Cs3Sb2I9 (space group P-3m1) / vdW-DF-cx / lattice constant a: 8.360 Å / lattice constant c: 10.329 Å; vs measured: a = 8.435, c = 10.39 Å (diffraction)
KPb2Cl5 (potassium lead chloride) (space group P2_1/c, monoclinic) / vdW-DF3-opt2 (remark: it relaxed far from the starting structure) / lattice constant a: 8.804 Å / lattice constant b: 7.876 Å / lattice constant c: 12.441 Å / cell angle β: 90.03 degrees
tetragonal BaWO4 / r2SCAN0 / lattice constant a: 5.628 Å / lattice constant c: 12.608 Å; vs measured: a = 5.604, c = 12.708 Å (X-ray powder diffraction)
carlinite (Tl2S) / PBE+D3 / lattice constant a: 12.322 Å / lattice constant c: 18.080 Å; vs measured: a = 12.12, c = 18.175 Å (X-ray diffraction)